Simulation summary

- TiW (Cmmm, orthorhombic), +1.2% shear strain between [010] and [100]: EAM (force field) (remark: without LO-TO splitting) highest phonon wavenumber at q = 0 (without LO–TO splitting) 285 cm⁻¹
- ordered Ge0.5Sn0.5O2 (Cmmm, orthorhombic), +1.5% uniaxial strain along [010]: rigid-ion Morse (force field) (remark: without LO-TO splitting) highest phonon wavenumber at q = 0 (without LO–TO splitting) 902 cm⁻¹
- K2NbS6Ta (Fm-3m, cubic): PET-MAD-S 1.6+D3(BJ) (machine-learned potential) (remark: without LO-TO splitting) highest phonon wavenumber at q = 0 (without LO–TO splitting) 478 cm⁻¹
- Ag2GaInO4 (P-6m2, hexagonal): PBE (remark: without LO-TO splitting) highest phonon wavenumber at q = 0 (without LO–TO splitting) 625 cm⁻¹
- MgZn4O5 (R3m): rigid-ion Morse (force field) (remark: without LO-TO splitting) highest phonon wavenumber at q = 0 (without LO–TO splitting) 697 cm⁻¹
- InSc5N6 (P-3m1): MACE-MPA-0 (machine-learned potential) (remark: without LO-TO splitting) highest phonon wavenumber at q = 0 (without LO–TO splitting) 616 cm⁻¹
- molybdenum(IV) sulfide, atomically thin sheet, -1.2% biaxial strain in its plane: PET-OMat-S (machine-learned potential) (remark: without LO-TO splitting) highest phonon wavenumber at q = 0 (without LO–TO splitting) 465 cm⁻¹
- GaBSb2 (C2/m): r2SCAN (remark: without LO-TO splitting) highest phonon wavenumber at q = 0 (without LO–TO splitting) 227 cm⁻¹
- B20 cobalt monosilicide: GFN1-xTB (tight binding) (remark: without LO-TO splitting) highest phonon wavenumber at q = 0 (without LO–TO splitting) 410 cm⁻¹ [experiment: highest zone-centre phonon = 423.4 cm⁻¹ (B20 cubic, single crystal, 40 K, inelastic neutron scattering)]
- Al2As2GaP (I-4m2, tetragonal), +1% biaxial strain in the (001) plane: r2SCAN (remark: without LO-TO splitting) highest phonon wavenumber at q = 0 (without LO–TO splitting) 415 cm⁻¹
- ordered In0.5Ga0.5N (P-4m2, tetragonal): r2SCAN (remark: without LO-TO splitting) highest phonon wavenumber at q = 0 (without LO–TO splitting) 627 cm⁻¹
- WZ aluminium arsenide: PBE+D3 (remark: without LO-TO splitting) highest phonon wavenumber at q = 0 (without LO–TO splitting) 358 cm⁻¹ [experiment: AlAs (zinc blende, F-43m): highest zone-centre phonon = 363 cm⁻¹ (Raman)]
- BInP2 (R3m, rhombohedral): PET-OMAD-S (machine-learned potential) (remark: without LO-TO splitting) highest phonon wavenumber at q = 0 (without LO–TO splitting) 700 cm⁻¹
- ordered Ta0.5Nb0.5N (P-6m2, hexagonal): PBEsol (remark: without LO-TO splitting) highest phonon wavenumber at q = 0 (without LO–TO splitting) 617 cm⁻¹
- chalcopyrite silver aluminum diselenide, +3% biaxial strain in the (110) plane: PET-MAD-S 1.6 (machine-learned potential) (remark: without LO-TO splitting) highest phonon wavenumber at q = 0 (without LO–TO splitting) 341 cm⁻¹
- lithium hydride (Fm-3m, cubic): r2SCAN (remark: without LO-TO splitting) highest phonon wavenumber at q = 0 (without LO–TO splitting) 616 cm⁻¹ [experiment: highest zone-centre phonon = 592.4 cm⁻¹]
- B2Al2N3P (Pmm2): LDA (remark: without LO-TO splitting) highest phonon wavenumber at q = 0 (without LO–TO splitting) 942 cm⁻¹
- Au3Pb (Pmmn, orthorhombic): PET-MAD-S 1.6 (machine-learned potential) (remark: without LO-TO splitting) highest phonon wavenumber at q = 0 (without LO–TO splitting) 133 cm⁻¹
- alpha-elemental tin: GFN1-xTB (tight binding) (remark: without LO-TO splitting) highest phonon wavenumber at q = 0 (without LO–TO splitting) 218 cm⁻¹ [experiment: Sn (alpha-Sn, diamond structure, Fd-3m): highest zone-centre phonon = 197 cm⁻¹ (film, Raman spectroscopy)]
- Nb2O10SbTa (Pm, monoclinic): MACE-MPA-0 (machine-learned potential) (remark: without LO-TO splitting) highest phonon wavenumber at q = 0 (without LO–TO splitting) 894 cm⁻¹
- ordered Zr0.5Hf0.5N (P-6m2, hexagonal): PBE (remark: without LO-TO splitting) highest phonon wavenumber at q = 0 (without LO–TO splitting) 631 cm⁻¹
- carbon dioxide (P6_222, hexagonal): r2SCAN (remark: without LO-TO splitting) highest phonon wavenumber at q = 0 (without LO–TO splitting) 1261 cm⁻¹ [experiment: CO2 (alpha-CO2 (cubic), Pa-3): highest zone-centre phonon = 2344 cm⁻¹ (film, 65 K, infrared transmission spectroscopy)]
- IK3S (R3, rhombohedral): r²SCAN+D4 (remark: without LO-TO splitting) highest phonon wavenumber at q = 0 (without LO–TO splitting) 229 cm⁻¹
- GeSb2SeTe3 (Imm2): PET-OMAD-S (machine-learned potential) (remark: without LO-TO splitting) highest phonon wavenumber at q = 0 (without LO–TO splitting) 203 cm⁻¹